Calculated properties

HSE06+D3(BJ) predicts that trigonal PtZr₂S₃Se₃ (P3m1) has a lowest zone-center optical phonon frequency (negative if imaginary) of 30.56 cm^-1.
GGA-PBEsol predicts that α-quartz GeO₂ has a total (electronic + ionic) dielectric constant of 6. As measured, GeO2 (P42/mnm) has a static permittivity of 14.5 (single crystal, in the basal plane, infrared reflectance).
DD-r²SCANH gives rhombohedral Ba₂AuSb (R3̄m) a calculated lowest direct band-gap energy E_dir of 1.420 eV.
r²SCAN+rVV10 predicts that monoclinic ordered Sn₀.₂₅Ge₀.₇₅O (Pm) has a lowest zone-center optical phonon frequency (negative if imaginary) of 39.86 cm^-1.
DFT-LDA gives trigonal ZnSnSeO₆ (P312) a lowest zone-center optical phonon frequency (negative if imaginary) of 106.4 cm^-1.
B1WC gives cubic BeO₂ (Pa3̄) ((001)-plane biaxial strain: +2%) a calculated bandgap energy of 6.0 eV.
PET-MAD-S 1.6 (machine-learned potential) predicts that orthorhombic Ca₂SnO₄ (Pbam) ((001)-plane biaxial strain: +3%) has a mean atomic volume of 14 Å³/atom. In experiments on unstrained Ca2SnO4 (Pbam), the volume is 13.02 Å³/atom (diffraction).
TM gives tetragonal ZrNi₂Si₂ (I4/mmm) ((001)-plane biaxial strain: +1.2%) a calculated bandgap energy of 0.0 eV.
HISS gives monoclinic NaPbCl₃ (Pm) a calculated lowest direct band-gap energy E_dir of 5.066 eV.
r²SCAN+rVV10 predicts that Ag3TiF7 (R3m) (-1% uniaxial strain along [11-20]) has a mean atomic volume of 13 Å³/atom.
r²SCAN+SOC gives tetragonal Zr₂Sn (I4/mcm) a heat of formation of -0.5 eV atom⁻¹.
N12 predicts that Fr2RbBiH2F4 (I4/mmm) has a mean atomic volume of 24 Å³/atom.
GGA-PBEsol predicts that tetragonal Ca₄AuCu (I422) ((001)-plane biaxial strain: +1%) has a lowest zone-center optical phonon frequency (negative if imaginary) of -46.55 cm^-1.
GGA-PBEsol predicts that Zn2PN3 (Cmc21) (-2% biaxial strain in the (010) plane) has a calculated bandgap energy of 2.8 eV. Experimentally, Zn2PN3 (Cmc21) has an optical gap of 3.7 eV (at an unstated temperature, by diffuse reflectance spectroscopy, on a powder).
GGA-PBEsol gives tetragonal Al₃TiRh₄ (P4/mmm) (using the Mg₃TiRh₄ cell parameters) a lowest zone-center optical phonon frequency (negative if imaginary) of 112.4 cm^-1.
GGA-PBEsol predicts that Hf2SnSiO8 (Cmm2) has a bulk modulus K of 225 GPa.
GGA-PBEsol predicts that tetragonal Mg₃BN₃ (P4/mmm) has a G_VRH of 50.70 GPa, an isotropic Young's modulus in the Voigt–Reuss–Hill (VRH) scheme of 133.2 GPa, an elastic stiffness constant C11 of 277.4 GPa, an elastic stiffness constant C12 of 21.69 GPa and an elastic stiffness constant C13 of 51.54 GPa.
r²SCAN predicts that rhombohedral Pd₃Se₂ (R32) has an average DOS within approximately ±0.4 eV of the Fermi level of 0.377 states/eV per atom and a highest Gamma-point phonon wavenumber of the calculated cell of 212.4 cm^-1.
r²SCAN predicts that Sr2B2S5 (P1) has a unit-cell parameter a of 5.658 Å, a b-axis length of 6.087 Å, a c lattice constant of 7.964 Å, a mass per unit volume of 2.573 g/cc and an average nearest-neighbor distance of 2.069 Å.
r²SCAN predicts that β-Mg2P2O7 (C2/m) (remark: without LO-TO splitting) has a highest optical phonon frequency at Γ of 1142 cm^-1.
MGGAC predicts that rhombohedral LaInF₆ (R3̄) has an average electron effective mass of 0.81 m_e.
r²SCAN gives hexagonal ordered Si₀.₅Ge₀.₅ (P6̄m2) (at p = 6 GPa) a unit-cell parameter a of 3.825 Å, a c lattice constant of 6.325 Å, a mass per unit volume of 4.175 g/cc, an average nearest-neighbor distance of 2.333 Å, a shortest center-to-vertex distance in the Si coordination polyhedron of 2.319 Å and a first-shell Si bond distance (max.) of 2.348 Å.
HSE06+D3(BJ) gives monoclinic ordered HgTeSe₁.₅S₀.₅ (Cm) a calculated bandgap energy of 0.9 eV.
HISS predicts that CrCo5 (P-62m) (on the lattice of CrIr5) has a magnetic moment of 2.4 μ_B/atom.